First-principles data

CaBaAsF (space group P4/nmm) was studied in LDA, where its cell volume per atom equals 24.9 Å³/atom.
Ta3AlC2 (space group P63/mmc) (at 16 GPa) was studied in HSE06, where its cell volume per atom equals 12.4 Å³/atom. Experimentally, Ta3AlC2 (P63/mmc) at ambient pressure has a volume of 13.18 Å³/atom (293 K, diffraction).
Within GGA-PBEsol, GaMo₂TiC₂ (space group P6₃/mmc) is found to have a cell volume per atom of 11.8 Å³/atom.
P₂SSe₂ (space group C2/m) was studied in HSE06+D3(BJ), where its cell volume per atom equals 20.1 Å³/atom.
Zn₂BeTe₃ (space group Cc) was studied in HISS, where its cell volume per atom equals 26.2 Å³/atom.
Sc2Rh4CuPtB2 (space group I4/mmm) was studied in mBEEF, where its cell volume per atom equals 13.6 Å³/atom.
Within r²SCAN, TaGa2Al3 (space group P-4m2) is found to have a cell volume per atom of 16.8 Å³/atom.
Within r²SCAN, Ag2Cd2I5Cl (space group Cm) is found to have a cell volume per atom of 35.9 Å³/atom.
Al₃PSb₂ (space group P3m1) (at 3 GPa) was studied in PET-OMAD-S (machine-learned potential), where its cell volume per atom equals 24.8 Å³/atom.
La₃Ag₂Mg₄Ca₃ (space group Imm2) was studied in PET-OMAD-S (machine-learned potential), where its cell volume per atom equals 28.5 Å³/atom.
Within r²SCAN, D019 GaTi₃ (space group P6₃/mmc) is found to have a cell volume per atom of 16.2 Å³/atom. In the lab, it shows a volume of 16.54 Å³/atom (diffraction).
Within r²SCAN+rVV10, ordered Ga₀.₅Al₀.₅Te₀.₅S₀.₅ (space group P3m1) is found to have a cell volume per atom of 26.1 Å³/atom.
Within GGA-PBEsol, Al₂In₂N₃P (space group Pmm2) is found to have a cell volume per atom of 14.8 Å³/atom.
KClF₆ (space group R3̄) was studied in GGA-PBEsol (remark: doubtful: two programs disagree under PBEsol), where its cell volume per atom equals 14.7 Å³/atom.
Within GGA-PBEsol, LaCa₄B₃O₁₀ (space group Cm) (at 7.5 GPa) is found to have a cell volume per atom of 11.9 Å³/atom. As measured, LaCa4B3O10 (Cm) at ambient pressure has a volume of 13.01 Å³/atom (diffraction).
Within r²SCAN+D3(BJ), C6N4 (space group P21/c) is found to have a cell volume per atom of 15.1 Å³/atom.
ordered In₀.₂₅Ga₀.₇₅Sb₀.₅As₀.₅ (space group R3m) was studied in r²SCAN, where its cell volume per atom equals 27.2 Å³/atom.
Tl₂MgSe₄ (space group R3̄m) was studied in HSE06+D3(BJ), where its cell volume per atom equals 26.8 Å³/atom.
ScInN2 (space group P3m1) (-4.5% uniaxial strain along [1-100]) was studied in LDA, where its cell volume per atom equals 14.3 Å³/atom.
Al₃Sc₂GaN₆ (space group P3m1) was studied in LDA, where its cell volume per atom equals 9.2 Å³/atom.
AlHgAsSe (space group R3m) was studied in SevenNet-0+D3(BJ) (machine-learned potential), where its cell volume per atom equals 25.5 Å³/atom.
Within PET-MAD-S 1.6 (machine-learned potential), wurtzite AlSb (space group P63mc) (-0.75% biaxial strain in the (0001) plane) is found to have a cell volume per atom of 29.2 Å³/atom. Experiment gives unstrained AlSb (F-43m) a volume of 28.86 Å³/atom (diffraction).
Within r²SCAN, HgCd₂S₂Se (space group Imm2) is found to have a cell volume per atom of 26.7 Å³/atom.
Within LDA, SnRhMnTi (space group F4̄3m) is found to have a cell volume per atom of 14.1 Å³/atom.